Benchmark for Rb2HPO4·2H2O (P21/c)

Volume: calculated: r2SCAN meta-GGA 12.35 Å³/atom | measured: 12.24 Å³/atom (100 K, diffraction)